Within HSE, the Ag₄Cu (100) surface (C2/m) (9.4 Å thick film) is found to have a calculated electronic band gap of 0.00 eV.

A neutral N vacancy in AlB3N4 (P-43m) (64-atom cell) was studied in RS-DDH, where its calculated largest energy gap near the Fermi level equals 2.617 eV, its calculated E_LUMO − E_HOMO equals 0.000 eV, its total magnetic moment per cell equals 1 Bohr magnetons and its maximum site-projected spin moment equals 0.127 Bohr magnetons.

Within r²SCAN, HfFe₂Al (Immm) (remark: doubtful: the cells may be in different spin or electronic states, so their differences needn't come from the stated change) is found to have an atomic volume of 13.4 Å³ per atom.

Within r²SCAN+D3(BJ)-ATM, a neutral Sc vacancy (site 2 of 3) in YSc3Al4N8 (Cm) (64-atom cell) is found to have a calculated largest energy gap near the Fermi level of 1.575 eV and a calculated E_LUMO − E_HOMO of 0.000 eV.

Within DFT-LDA, Mg₂Pd₃As₂ (C2/m) (remark: doubtful: it includes the strain energy of another functional's geometry) is found to have a ΔH_f of -0.55 eV atom⁻¹.

the 9R copper (101̄1) surface (10.8 Å thick film) was studied in HSE, where its workfunction equals 4.54 eV. Experimentally, Cu (Fm-3m) has a work function of 4.8 eV (surface before alkali metal deposition).

the ScCuIn (101̄0) surface (P6̄2m) (19.0 Å thick film) was studied in r²SCAN, where its mean nearest-neighbour distance equals 2.719 angstrom, its distance between the top and bottom atomic planes of the slab equals 17.64 angstrom and its minimum interatomic distance equals 2.648 angstrom.

The (110) surface of Ti4Nb4Rh (I4/mmm) (13.6 Å film) was studied in SG4, where its workfunction equals 4.67 eV.

Ba₄SnPbBi₅ (Pm) was studied in HISS, where its atomic volume equals 38.3 Å³ per atom.

wolframite nickel tungsten oxide was studied in optPBE-vdW (remark: not the ground state), where its maximum site-projected spin moment equals 1.548 Bohr magnetons. Experiment gives it an ordered moment of 2.25 μB (for Ni, by neutron diffraction, on a single crystal).

Within GGA-PBEsol, a Zr dopant on a Ca site (12-fold site) in Ca₃Pd₉B₂Sn (P3̄m1) (1/6 substitution) is found to have a near-Fermi-level density of states (DOS, window half-width ≈ 0.4 eV) of 0.340 states/eV per atom.

Te₂O₃ClF (P1) was studied in SevenNet-0+D3(BJ) (machine-learned potential), where its bulk elastic modulus equals 24 GPa.